Calculated properties

According to DFT-r2SCAN, Sc2GaN3 in P-3m1, no. 164 has an atomic volume of 10.7 Å^3/atom.
According to DFT-PBEsol, Pb2SnTiO6 in P4mm, no. 99 has an atomic volume of 13.0 Å^3/atom.
According to DFT-PBE, vanadium (V) in Im-3m, no. 229 (at 5 GPa) has an atomic volume of 13.1 Å^3/atom. As measured, V (Im-3m) at ambient pressure has a volume of 13.86 Å³/atom (diffraction).
According to PBE+U, Pb5ZrCr4O15 in Cmm2, no. 35 has an atomic volume of 13.2 Å^3/atom.